Computed values

## SeZn, [110], [001] shear strain component = +1.12%
sX-LDA results
calculated minimum direct band gap: 2.267 eV
observed: unstrained SeZn (sphalerite, F-43m): band gap 2.58 eV (at Γ)

## h-BN (P63/mmc), +4.5% shear strain between [0001] and [1-100]
evGW@r2SCAN results
calculated minimum direct band gap: 7.112 eV
observed: BN (hexagonal (layered), P63/mmc): smallest direct gap 6.42 eV (film, 300 K, photocurrent excitation spectroscopy)

## Al3AsPSb (No. 21), same cell size and shape as Ga3PAsSb
HSE06 results
calculated minimum direct band gap: 1.510 eV

## Cu2CdSiS2Se2 (Fmm2), at 2 GPa
GW (G0W0@r2SCAN) results
calculated minimum direct band gap: 1.553 eV

## wurtzite BeS, ε_biax = +1.5% in the (11-20) plane, all other strains zero
GGA-PBEsol results
calculated minimum direct band gap: 4.937 eV

## HgZn3Se3Te (P3m1)
HSE06 results
calculated minimum direct band gap: 0.221 eV

## BrCl3Cs2I2Sn (No. 42), +3% isotropic strain within the (100) plane
DD-RSH-CAM results
calculated minimum direct band gap: 3.432 eV

## RbLiZnSe2 (I-4m2)
B3PW91 results
calculated minimum direct band gap: 3.258 eV

## Al2K2Se3Te (No. 5), same cell size and shape as Ag2Al2Se3Te
AM05 results
calculated minimum direct band gap: 2.679 eV

## AsSb3Se4Te2 (No. 6)
LDA results
remark: doubtful: the gap is so narrow that the bands may be crossed or inverted
calculated minimum direct band gap: 0.170 eV

## In6PSb5 (No. 21), [100], [010] shear strain component = +2.25%
HSE06 results
calculated minimum direct band gap: 0.236 eV

## AgScTe2 (No. 113)
LDA results
calculated minimum direct band gap: 0.438 eV

## PS2SeZn (No. 12)
rVV10 results
calculated minimum direct band gap: 1.705 eV

## Ga2S2Se (No. 44)
r2SCAN+D3(BJ) results
calculated minimum direct band gap: 1.266 eV

## AuLuO2 (No. 194), same cell size and shape as ScAuO2
r²SCAN results
calculated minimum direct band gap: 2.509 eV

## Mo3Se4Te4W (No. 156)
HISS results
calculated minimum direct band gap: 0.681 eV

## pyrite-type GeN2, at a pressure of 15 GPa
AM05 results
calculated minimum direct band gap: 3.616 eV

## F8OW2 (No. 12), +3.6% isotropic strain within the (001) plane
r2SCAN+rVV10 results
calculated minimum direct band gap: 0.312 eV

## As2GaIn3PSb (No. 8)
HSE06 results
calculated minimum direct band gap: 0.381 eV
hole effective mass (harmonic mean over directions): 0.081 m_0

## AgBrO2Sr2 (No. 166)
M08-HX results
calculated minimum direct band gap: 6.456 eV

## Mg3Te2S (Cc), -0.75% biaxial strain in the (001) plane
rSCAN results
calculated minimum direct band gap: 2.929 eV

## GeSi3 (Cmcm)
LDA results
calculated minimum direct band gap: 0.432 eV

## Al2C2Ca (No. 164)
MN12-SX results
calculated minimum direct band gap: 2.821 eV

## MgS4Se2Zn5 (No. 156)
DD-PBE0 results
calculated minimum direct band gap: 2.966 eV

## CsSeTeY (No. 160), same cell size and shape as CsAcSeTe
HSE06 results
calculated minimum direct band gap: 2.896 eV

## As3Ga4InP2 (No. 160), -1.2% isotropic strain within the (0001) plane
r2SCAN+rVV10+SOC results
calculated minimum direct band gap: 1.080 eV

## BiGaMg2O6 (No. 146)
HSE06 results
calculated minimum direct band gap: 2.968 eV
hole effective mass (harmonic mean over directions): 1.734 m_0

## K2MgSTe2Zn (No. 8)
DSH+SOC results
calculated minimum direct band gap: 3.632 eV

## BMg3N3 (No. 123)
HSE06 results
calculated minimum direct band gap: 1.563 eV
hole effective mass (harmonic mean over directions): 0.928 m_0
shear modulus (VRH average): 57.96 GPa
Hill Young's modulus E_H: 150.7 GPa
elastic constant C11: 295.9 GPa
elastic constant C12: 19.08 GPa

## Br2H3ITe3Th3 (No. 8), same cell size and shape as Th3Se3H3IBr2
HSE06+D3(BJ) results
calculated minimum direct band gap: 2.704 eV

## HgSeTe2Zn2 (No. 156)
TASK results
calculated minimum direct band gap: 0.746 eV

## NaBaAgSnS4 (I-4)
r2SCAN+D3(BJ) results
calculated minimum direct band gap: 2.136 eV